Computed values

## Zr₄CN₃ (110) (space group P4/mmm), 11.5 Å film
MVS results
density of states within about 0.2 eV of the Fermi level: 0.342 states/eV per atom

## Zn₃As₂O₆ (space group P2₁/c)
DFT (PBEsol) results
volume: 15 Å³ per atom
measured: volume 15.22 Å³/atom (120 K, diffraction)

## Zr₂O (001) (space group P4₂/mnm), 9.8 Å film
DFT (r2SCAN) results
surface energy: 1.9 J/m²

## Ca₂AuO₂Cl (space group R3̄m)
HISS results
bulk modulus: 66 GPa

## CdHg₂SSe₂ (100) (space group Cmc2₁), 6.4 Å film
hybrid DFT (HSE06) results
mean distance to the nearest neighbour: 2.569 Å
distance between the film's outermost nuclei: 4.531 Å
shortest distance between two atoms: 2.563 Å

## MgMnGe, (100)-oriented slab, about 8 Å thick, with Zn for the outermost Mg
DFT (LDA) results
net moment: 0.9 μB per atom

## Nb₅Fe (space group C2/m)
DFT (r2SCAN) results
density of states within about 0.4 eV of the Fermi level: 0.950 states/eV per atom
spin polarisation near the Fermi level: -3.92 %
shear modulus (Hill average): 41.08 GPa
Young's modulus (Hill average): 113.9 GPa
largest spin moment on one atom: 2.069 μB
Poisson's ratio (Hill average): 0.386

## Cs2SrZn2S4 (space group C2/m), (110) surface, 11.8 Å film
WC results
remark: doubtful: it includes the strain energy of another functional's geometry
surface energy: 0.5 J/m²

## LaIr₂SnSb (100) (space group P4/nmm), 4.4 Å film
hybrid DFT (HSE06) results
remark: doubtful: it includes the strain energy of another functional's geometry
surface energy: 1.0 J/m²

## ZnTiSiO₅ (space group Cc), substitutional Al impurity at the Si site, 1 in 4
hybrid DFT (HSE06) results
lattice constant a: 7.116 Å
lattice constant b: 8.156 Å
lattice constant c: 7.364 Å
mean distance from the doped site to its 4 nearest neighbours: 1.745 Å
change in volume per atom: 2.103 %

## Fe₂Ni₇ (0001) (space group P3̄1m), 12.0 Å film
DFT (r2SCAN) results
surface energy: 2.0 J/m²

## Ti₃Cr₃Si₂ (space group R32)
MS1 results
remark: doubtful: it includes the strain energy of another functional's geometry
energy of mixing from Ti3Si and Cr3Si in the Pm-3n structure: 45.51 meV/atom

## MgCN₂ (space group R3̄m), substitutional Co impurity at the Mg site, 1 in 16
PET-OMat-S (machine-learned potential) results
substitution energy: 3.9 eV

## BaSrAl₂ (110) (space group Cmcm), 4.4 Å film
hybrid DFT (HSE06) results
remark: doubtful: it includes the strain energy of another functional's geometry
surface energy: 0.6 J/m²

## Rb4Li4SeSTe2 (space group I4mm)
hybrid DFT (HSE06) results
remark: doubtful: it includes the strain energy of another functional's geometry
energy of mixing from Rb2Li2SeTe and Rb2Li2STe in the P4mm structure: -0.477 meV/atom

## Na3Ba3PBi2 (space group P-62m)
HISS results
computed band gap: 1.2 eV

## YCuIn (space group P6̄2m)
PET-OMat-S (machine-learned potential) results
energy of formation: -0.4 eV per atom

## CuSbS2 (space group P-1), Ni substituting for Cu (2-fold site), 1 in 8
DFT (r2SCAN) results
net spin moment of the cell: 1 μB
largest spin moment on one atom: 0.803 μB

## KPbF₂Br (100) (space group Cmcm), 8.9 Å film
DFT (PBEsol) results
electron affinity: 2.3 eV

## GdFe2B2 (space group I4/mmm)
DFT (PBEsol) results
volume: 12 Å³ per atom

## Ti₄VIr₃ (space group I4/mmm)
DFT (PBEsol) results
elastic constant C33: 378.9 GPa
elastic constant C44: 83.81 GPa
Poisson's ratio (Hill average): 0.330
longitudinal speed of sound in a polycrystal: 5.396 km/s
transverse speed of sound in a polycrystal: 2.718 km/s
elastic Debye temperature: 373.2 K

## AcGaF₆ (space group R3̄m)
HISS results
computed band gap: 9.8 eV

## TiBi2, (101) film, about 9 Å thick, with Pb for the outermost Bi
hybrid DFT (HSE06) results
work function: 3.9 eV

## KYTe₂ (space group R3̄m)
hybrid DFT (HSE06) results
computed smallest direct gap: 3.046 eV